First-principles data

Crystal	Space group	System	Functional	Remark	Result	lab value
rhombohedral HfO2 (111) slab model (space group R3, No. 146, 5 cation layers, no substrate)	-	indexed on a 5.1 × 5.1 × 5.1 Å cell, in-plane lattice relaxed, with areas as cut, bare, faces named by its polarization as cut	LDA on r²SCAN+rVV10 geometries	not checked against measurements	E_rel of the parent crystal (reference: bulk monoclinic P21/c) 182.9 meV per cation	-
MoCl5 on a-SiO2 with 2.1 Me3SiO and 2.1 OH per nm²	-	intact molecule, surface coverage 0.69 nm^-2	r²SCAN+rVV10	distant slab atoms move, so it may depend on the cell's size; one small patch, and a learned potential made the glass; the surface is metastable, as it has a lower form	Q_Bader(adsorbate), net -0.08 e; adsorption-induced vacuum level shift 0.34 eV; adsorbate spin magnetic moment from Hirshfeld partitioning (absolute value) 0.99 Bohr magnetons	-
clean 2×1-reconstructed Si(001) surface with one Sb impurity just beneath the reaction site	-	reaction GeH4(g) → GeH3* + H* (dissociative adsorption) at the two atoms of one dimer (bare Si and bare Si), 2.36 nm² slab cell	rev-vdW-DF2//r²SCAN+rVV10	r2SCAN+rVV10 missed its lab check on barriers; a barrierless path may exist	surface reaction barrier from the adsorbed reactant, E_act 0.42 eV; ΔE_TS with reactants at infinite separation as reference 0.07 eV; reverse reaction barrier 2.01 eV	-
clean W(110)	-	reaction [C5HF6O2]* + Mo(CO)6 → [C5HF6O2]Mo(CO)5* + CO at a full inhibitor layer of hexafluoroacetylacetone (enol) (bound by Hhfac → C5HO2F6* + ½ H2; 2.0 per nm²), lateral cell area: 1.48 nm²	rev-vdW-DF2//r²SCAN+rVV10	not checked against measurements; the top may be a constrained point on the way into the layer	ΔE‡ relative to the separated reactants 0.54 eV	-
RhI2 on Rh(111)	-	-	rev-vdW-DF2	this method missed its lab check	formation energy, ΔE_form, using solid Rh, HI gas and H2 gas as references -3.29 eV	-
C + O system (two neutral atoms in free space)	-	lowest-energy electronic state found	scalar-relativistic r²SCAN	-	energy of the next electron configuration found above the lowest at 0.3 Å separation 0.23 eV; energy of the next electron configuration found above the lowest at 0.35 Å separation 0.02 eV; energy of the next electron configuration found above the lowest at 0.4 Å separation 0.70 eV	-
amorphous InGaZnO4 of low density (5.53 g/cm³)	-	O atom (bonded to 2 Ga and 1 Zn; 3.93 Å from the defect) at interstitial H (charge +1; as a hydroxyl; nearest metals Ga at 2.3 Å, Ga at 2.3 Å, Zn at 2.5 Å, In at 2.9 Å and In at 3.0 Å)	DFT (r2SCAN)	not checked against measurements; a learned potential made the glass; includes a lasting rearrangement of the glass; without the cell's charged background, about 0.2 eV higher per unit of positive charge; with the core hole its sign may differ	initial-state chemical shift of the O 1s binding energy from its mean in the defect-free film 0.06 eV; initial-state chemical shift of the O 1s XPS binding energy from the same atom's defect-free value 0.06 eV	-
Ru(0001) with one hcp-bound O atom per four top-layer Ru atoms (2×2 periodicity)	-	surface Ru atom (bonded to H and 9 Ru, and to B of the adsorbate; 1.2 Å below the adsorbate-free surface's top heavy atom) beside intact adsorbed BH3, adsorbed at an areal density of 0.99/nm²	r²SCAN+rVV10	at best metastable, as a reacted form is lower	ruthenium–hydrogen bond length 1.74 Å; length of the shortest ruthenium–ruthenium bond 2.59 Å; length of the longest ruthenium–ruthenium bond 2.72 Å; bond length between surface Ru and adsorbate B 2.24 Å	-
breakup of the free negative ion CoCl2(PH3)⁻ into CoCl(PH3) and Cl⁻ fragments	-	-	ωB97M-V//ωB97X-D3(BJ)	not checked against measurements	fragmentation energy at 0 K 1.96 eV	-
alpha-aluminum(III) oxide	-	substitutional N on the O site adjacent to substitutional C on the O site, q = -1	DFT (r2SCAN)	such values missed their lab check, which had only other elements	initial-state chemical shift of the aluminum 2p binding energy for one atom 3.4 Å from the centre of the defect, referenced to the perfect lattice -0.07 eV; initial-state chemical shift of the aluminum 2p binding energy for one atom 4.2 Å from the centre of the defect, referenced to the perfect lattice -0.77 eV	-
zinc-blende AlAs	F-43m	interstitial Mg	DD-RSH-CAM	a lower state may be missing; the guest may have taken a host atom's site; this method missed its lab check	(2+/0) transition level above the valence band 1.78 eV; (2+/0) transition level below the conduction band 0.45 eV	-
amorphous In2O3	-	In atom (with a share of the trapped electrons; neighbours O at 2.12, 2.19, 2.21 and 2.30 Å; nearest metal In at 2.99 Å; 3.92 Å from the defect) at interstitial H (charge -1; as a hydroxyl; nearest metals In at 2.6 Å, In at 2.7 Å, In at 2.7 Å, In at 3.2 Å and In at 3.2 Å)	DFT (r2SCAN)	not checked against measurements; a learned potential made the glass; it may ionize in a larger cell; metals trap two of the electrons, and in HSE06 such forms are almost never as stable as charge +1; includes a lasting rearrangement of the glass; without the cell's charged background, about 0.2 eV higher per unit of positive charge; with the core hole its sign may differ	initial-state chemical shift of the In 1s binding energy from its mean in the defect-free film 0.34 eV; initial-state chemical shift of the In 1s XPS binding energy from the same atom's defect-free value 0.32 eV	-
hydrogen interstitial close to the amorphous HfO2/amorphous Al2O3 interface	-	1.4 Å from interface 2 in a-Al2O3, bonded to 1 O for q = +1 and to 2 Hf for q = -1	HISS	one site in one model; a metastable level in HSE06; the H stays a proton, with its electrons on the stack's own atoms; not converged with the cell's size; its depth differs with its charge; the same calculation in HSE06 missed its lab check	Fermi level above the amorphous HfO2 VBM at which charge states 0 and -1 have equal formation energy 2.42 eV	-
elemental silicon	-	interstitial H atom adjacent to a substitutional Al dopant, most stable geometry for each charge state	hybrid DFT (HSE06)	it may have changed its form	ΔE_f at +2% biaxial strain in the (001) plane, lowest-energy defect orientation, q = 0 -211 meV	-
B2 MgAu	#221	-	RPBE	-	a 3.3419 Å	a = 3.27 Å (diffraction)
gaseous Hf(O)H	-	name: hydridooxohafnium	ωB97M-V without VV10//ωB97X-D3(BJ)	not checked against measurements	average static electronic dipole polarizability 11.3 Å^3	-